Calculated properties

Ba₂CoZr₃F₂₀ [P1, No. 1]; HSE; calculated direct gap Eg^dir: 3.00 eV
MgSiAsP [I2₁2₁2₁, No. 24]; r2SCAN+rVV10; energy separation to the next conduction band at the CBM: 1.14 eV; minimum VB1–VB2 splitting over states near the VBM: 0.20 eV; lowest hole effective mass in any crystal direction: 0.34 mₑ; hole effective mass in the heaviest direction: 0.61 mₑ; energy separation between the VBM and the opposite-spin valence band edge: 0.00 eV; vertical energy spacing from the valence band edge to the next band below: 0.26 eV
LiSH [Pcca, No. 54], (210) slab; r2SCAN+rVV10; surface energy: 0.3 J/m2
FeGa₂O₄ [Imma, No. 74]; HSE06 (on a learned potential's structures, which DFT didn't relax again where its forces were small, with any size correction from that potential's own relaxations, and in HSE06's lattice); lowest barrier to long-range interstitial Cu migration with the HSE06 hybrid functional: 0.474 eV
pyrite-type CdS₂; HSE; cell volume per atom: 21 Å³ per atom
Au₂Sb₃ [R3̄m, No. 166]; r2SCAN+rVV10; total magnetic moment per atom: 0.0 μ_B/atom
Nb₆PdPt [Pm3̄, No. 200], (201) slab; r²SCAN; surface energy: 2.6 J/m2
zincblende BP [F4̄3m, No. 216]; r²SCAN; E_form: -0.5 eV per atom [experiment: formation enthalpy -27.6 kcal/mol (cubic, 298 K)]
CsCl-type YRh; r²SCAN; incompressibility: 117 GPa
chalcopyrite TlCuS₂; r2SCAN+rVV10; cell volume per atom: 22 Å³ per atom [experiment: volume 21.87 Å³/atom (diffraction)]
half-Heusler ScNiBi; HSE; calculated direct gap Eg^dir: 1.30 eV; calculated SOC-corrected band gap: 0.19 eV
Hg8Cd7PdO16 [C2/m]; HSE; maximum on-site magnetic moment: 1.35 μB; saturation magnetization: 0.04 T